Computed values

compound	space group	system	lab value	functional	remark	result
NbSe5	P-1	-	-	r2SCAN+rVV10	-	average volume per atom 26 Å³ per atom
chalcopyrite CdSnSb2	-	-	-	r²SCAN	-	incompressibility 43 GPa
monoclinic PtIn15Se16S8	Cm	-	-	r2SCAN+rVV10	-	incompressibility 18 GPa
FeB-type zirconium monogermanide	-	-	-	r²SCAN	-	magnetic moment 0.0 Bohr magnetons per atom
In5As3Se3	Pmm2	-	-	r2SCAN+rVV10	-	equilibrium crystal shape (ECS) flatness 1
monoclinic CaMg2Ga4	C2/c	-	-	r²SCAN	-	average energy of a set of vacancies 1.05 eV
cubic AlTi15N16	Im-3m	Al at infinite dilution	-	r²SCAN	-	solution energy E_sol of the solute -1.26 eV; dopant solution energy at the solubility limit 0.97 eV; volume change per dopant atom -2.0 Å3; vacancy–solute binding energy Eb -0.09 eV
orthorhombic Mn2ScO5	Cmcm	-	-	r²SCAN	-	density 4.28 g/cm³; energy relative to the most stable decomposition products 56 meV/atom; cohesive energy 5.64 eV atom⁻¹; DOS at EF 0.13 per eV per atom
orthorhombic K4P3	Cmcm	-	volume 29.86 Å³/atom (diffraction)	r²SCAN	-	average volume per atom 30 Å³ per atom
brannerite-type thorium titanate	-	-	-	HSE06 with spin-orbit coupling	-	Eg,dir − Eg (HSE06+SOC) 0.23 eV; HSE06 energy gap without minus with spin-orbit interaction 0.07 eV
(10-13) hexagonal SrNi2Ge surface	P63/mmc	no spin	-	r²SCAN	-	electron work function 3.4 eV
rhombohedral Ca4CdSe5	R3m	-	-	r2SCAN+rVV10	-	magnetic moment 0.0 Bohr magnetons per atom
(116) tetragonal HoPd2In7 surface	I4/mmm	-	-	r²SCAN	-	r2SCAN molecular adsorption energy of H2S -0.61 eV
trigonal Sr2SeBr2	P-3m1	Sc-for-Sr substitution	-	the study of a defect in HSE06 (with r2SCAN+rVV10's lattice and size correction)	-	donor level below the CBM (HSE06) 1.15 eV; deepest defect energy level above the VBM or below the CBM, whichever is closer (DFT-HSE06) 1.15 eV
β-GaSe	P63/mmc	interstitial Ni	-	the study of a defect in DD-RSH-CAM (with r2SCAN+rVV10's lattice and size correction)	-	DD-RSH-CAM donor transition level below the conduction band minimum 0.15 eV; deepest defect level from the nearest band edge (DD-RSH-CAM) 0.60 eV
triclinic Ca12RuV7O32	P1	-	-	r²SCAN	the magnetic order is undecided	maximum magnetic moment on an individual atom 0.46 μB; magnetization 0.02 T; lowest energy among non-FM spin configurations, referenced to FM 0.0 meV per magnetic atom